Computed values

Compound; Symmetry; Method; Remark; Theoretical energy gap [eV]; experiment
C2H9GaN2; Cc; HSE; -; 5.29; -
H6Si2O; P2_12_12_1; r2SCAN+rVV10; -; 5.70; -
BaNiAgP; P4/nmm; HSE; -; 0.00; -
GaPO2S2; C2; HSE; -; 4.23; -
intermetallic Sc3Au2In2; Cmmm; r²SCAN; -; 0.00; -
Cs2HfBrCl5; I4mm; HSE; -; 4.98; -
La2Co7; R-3m; r²SCAN; -; 0.00; -
β-uranyl hydroxide; -; HSE; -; 4.73; -
YRh2Zn3; P6/mmm; r²SCAN; -; 0.00; -
La4CBiSb; Cmcm; r2SCAN+rVV10; -; 0.00; -
gallium tantalum selenide (GaTaSe2); P-6m2; HSE; -; 0.00; -
AlSBr; C2/m; HSE; -; 4.29; -
C18H18O5; C2; HSE; -; 3.79; -
W2MoSe2S4; P-6m2; HSE; -; 1.48; -
C14H12Cl2Te2; C2/c; HSE; -; 2.91; -
rubidium scandium uranium selenide (Rb2ScUSe4); P2/m; HSE; -; 0.67; -
Cs3CaGe2Cl9; P-3m1; HSE; -; 3.31; -
barium strontium bismuth sulfide (Ba2Sr2Bi2S); I4/mmm; HSE; -; 1.07; -
Li3CeZr2S6; C2/m; HSE; -; 0.00; -
cesium lithium indium arsenide (Cs2LiInAs2); Ibam; r2SCAN+rVV10; -; 1.30; -
SnI4 (tin(IV) iodide); P-43m; HSE; -; 1.68; SnI4 (Pa-3): optical gap = 2.6 eV (film, UV-vis absorption)
RbLiCaBr4; P21/m; HSE; -; 5.37; -
SrZnOSe; Pnma; HSE; -; 3.19; -
Ho2CuB4O10; P21/c; r²SCAN; 4f levels left out; 1.37; -